First-principles data

Q: What does r²SCAN give for Cd6TeS4Se [Cm]?
A: The ΔEf is -0.76 eV per atom.

Task: estimate the LAK result for CrB-type SiSr (remark: doubtful: it includes the strain energy of another functional's geometry).
Answer: ΔEf -0.46 eV per atom
As measured, it has a formation enthalpy of -103.4 kJ/mol, or -0.5358 eV/atom (powder, 298 K, Knudsen effusion mass spectrometry and weight loss).

Q: What does HSE give for Na2S4SnZr [P2/m, no. 10]?
A: The ΔEf is -1.26 eV per atom.

Task: estimate the LDA result for AlSiTe3 [C2/m, no. 12] (remark: doubtful: it includes the strain energy of another functional's geometry).
Answer: ΔEf -0.25 eV per atom